Computed values

HSE12s+SOC predicts that the (100) ZrIr₂In surface (I4/mmm, No. 139) (4.3-Å-thick slab) (remark: doubtful) has a density of states within about 0.2 eV of the Fermi level of 0.522 states/eV per atom.

r²SCAN gives the (001) surface of LaCo4B4 (P42/n) (3.8 Å film) a density of states within about 0.2 eV of the Fermi level of 0.694 states/eV per atom.

mBEEF predicts that an isolated sheet of Td-tungsten telluride (1L) has a density of states within about 0.2 eV of the Fermi level of 0.142 states/eV per atom.

HSE06 predicts that a (100) film of SrMgAg (about 8 Å thick (on the ordered crystal's own axes), with Cu for the outermost Ag) (remark: doubtful) has a density of states within about 0.2 eV of the Fermi level of 0.406 states/eV per atom.

PBEsol gives MnGe (P6/mmm) a density of states within about 0.2 eV of the Fermi level of 0.714 states/eV per atom, a spin polarisation near the Fermi level of 27.19 % and a largest spin moment on one atom of 1.908 μB. Measurements on MnGe (P213) find an ordered moment of 1.81 μB (for Mn, in a model of a helix of constant moment, at 1.8 K, by neutron diffraction, on a powder).

HSE12 gives Co₂Pd₃Ni₄ (C2/m, No. 12) a density of states within about 0.2 eV of the Fermi level of 0.248 states/eV per atom, a spin polarisation near the Fermi level of -22.57 % and a largest spin moment on one atom of 2.464 μB.

HSE06 predicts that the (100) surface of Ti2TaNi2Al5 (P4/mbm) (4.3 Å film) has a density of states within about 0.2 eV of the Fermi level of 0.471 states/eV per atom.

r²SCAN predicts that Mg₅Zn (P4/mmm, No. 123) has a density of states within about 0.2 eV of the Fermi level of 0.395 states/eV per atom.

r²SCAN predicts that the (101) surface of Ti4GeSi (P4/mcc) (9.6 Å film) has a density of states within about 0.2 eV of the Fermi level of 0.731 states/eV per atom.

r²SCAN predicts that the (001) Zr₂RhNi₆ surface (C2/m, No. 12) (12.0-Å-thick slab) has a density of states within about 0.2 eV of the Fermi level of 1.151 states/eV per atom.

LDA gives the (0001) Ru₂Rh surface (P3̄m1, No. 164) (12.8-Å-thick slab) a density of states within about 0.2 eV of the Fermi level of 1.274 states/eV per atom.

r²SCAN gives the (100) LaPd₅Ag₂ surface (I4/mmm, No. 139) (4.2-Å-thick slab) a density of states within about 0.2 eV of the Fermi level of 0.359 states/eV per atom.

MS0 gives NiCuAl₄ (P3̄m1, No. 164) a density of states within about 0.2 eV of the Fermi level of 0.334 states/eV per atom.

WC predicts that SrAuCuSi₂ (I4̄m2, No. 119) has a density of states within about 0.2 eV of the Fermi level of 0.308 states/eV per atom.

r2SCAN+rVV10 predicts that the (010) RuRh₂Co₂Al₅ surface (Cm, No. 8) (8.2-Å-thick slab) has a density of states within about 0.2 eV of the Fermi level of 0.541 states/eV per atom.

PBEsol predicts that a (001)-oriented slab of Ta₄Mo (≈8-Å-thick layer, film plane {100} in the underlying cubic frame, outermost Ta exchanged for Zr) (remark: doubtful) has a density of states within about 0.2 eV of the Fermi level of 0.990 states/eV per atom.

PBEsol gives the (110) surface of Ir3PtAl4 (P4/mmm) (8.2 Å film) a density of states within about 0.2 eV of the Fermi level of 0.547 states/eV per atom.

HSEsol gives Pd2AuCuSn4 (P-3m1) (remark: doubtful) a density of states within about 0.2 eV of the Fermi level of 0.316 states/eV per atom.

PBEsol gives the (101) Rh₂AgSn₂ surface (P4/mbm, No. 127) (11.4-Å-thick slab) a density of states within about 0.2 eV of the Fermi level of 0.479 states/eV per atom.

BEEF-vdW gives a (110)-oriented slab of MgAg₂Cu (~11 Å thick, outermost Ag replaced by Li) (remark: doubtful) a density of states within about 0.2 eV of the Fermi level of 0.439 states/eV per atom.

PBEsol gives the (100) Ta₂MoGa₂ surface (P4/mbm, No. 127) (6.7-Å-thick slab) a density of states within about 0.2 eV of the Fermi level of 0.865 states/eV per atom.

HSE06 gives TiV₂Si₆ (C222, No. 21) a density of states within about 0.2 eV of the Fermi level of 0.240 states/eV per atom.

HSEsol gives Sc₂IrAl (P4/mmm, No. 123) a density of states within about 0.2 eV of the Fermi level of 0.284 states/eV per atom and a mean Fermi velocity of 8.845 10⁵ m/s.

r2SCAN+rVV10 predicts that the (110) Ni₄Si surface (I4/m, No. 87) (15.3-Å-thick slab) has a density of states within about 0.2 eV of the Fermi level of 1.182 states/eV per atom.